DFT results

Task: estimate the SevenNet-l3i5 (machine-learned potential) result for N2NbV (Pmm2) (remark: without LO-TO splitting).
Answer: highest Γ-point phonon frequency 605 1/cm

In the lab, unstrained AlAs (F-43m) shows a smallest direct gap of 3.0 eV (298 K).
Task: estimate the PBE result for wurtzite aluminium arsenide (+3.6% (10-10) biaxial strain, out-of-plane dimension fixed).
Answer: calculated smallest valence-to-conduction band gap at the same k-point 1.251 eV

Q: What does PBE give for FeNi3Pt (I4mm)?
A: The ΔE_f is 0.0 eV per atom.

Task: estimate the HSE06@PBE result for La3GeN3O2 (Fmm2).
Answer: calculated smallest valence-to-conduction band gap at the same k-point 3.627 eV

Q: What does PBEsol give for Sn2GePb (Pmm2)?
A: The ΔE_f is 0.1 eV per atom.

Q: What does PBEsol give for TiTaO4 (P-421m) (-2.25% biaxial strain in the (001) plane, other dimensions held)?
A: The average DOS within approximately ±0.4 eV of the Fermi level is 0.543 states/eV per atom, the spin polarization near E_F is 30.88 %, the largest local spin magnetic moment μ_spin is 0.410 Bohr magnetons, the strain energy E_s is 20.18 meV atom⁻¹ and the average in-plane stress (tensile positive) is -12.93 GPa.

Q: What does r²SCAN give for α-N2SZr2?
A: The directional harmonic mean hole mass ⟨1/m_h*⟩⁻¹ is 0.456 m_0.

Q: What does SevenNet-l3i5 (machine-learned potential) give for ZnSeO4 (zinc selenate) (Cmcm)?
A: The volume per atom is 13 Å^3/atom.

Q: What does PET-MAD-S 1.6 (machine-learned potential) give for Ni2P2Y (I4/mmm) (remark: without LO-TO splitting)?
A: The highest Γ-point phonon frequency is 384 1/cm.

When SiC (R3m) is measured, the volume is 10.35 Å³/atom (diffraction).
Task: estimate the PBE result for 4H-carborundum.
Answer: volume per atom 10 Å^3/atom

Task: estimate the PBE+D3(BJ) result for W4SeS7 (R3m) (+0.5% biaxial strain in the (0001) plane).
Answer: static dielectric constant 12

Q: What does PBEsol give for N2NbTa (Cm) ([001] axis strained by +2.4%, remaining dimensions unchanged)?
A: The average DOS within approximately ±0.4 eV of the Fermi level is 0.137 states/eV per atom, the strain energy E_s is 10.61 meV atom⁻¹ and the uniaxial normal stress (compression negative) is 12.26 GPa.

Measurements on Sn (Fd-3m) find a volume of 34.19 Å³/atom (diffraction).
Task: estimate the LDA result for α-elemental tin.
Answer: volume per atom 34 Å^3/atom

Q: What does revTPSS give for YGa2AlN4 (Pm)?
A: The m_e* is 0.17 m_0.

Task: estimate the PBEsol result for MoCoSi (F-43m).
Answer: net magnetization 0.2 μB per atom

Q: What does PBE give for Sc3InN4 (P21/m) (-1.5% uniaxial strain along [100])?
A: The volume per atom is 12 Å^3/atom.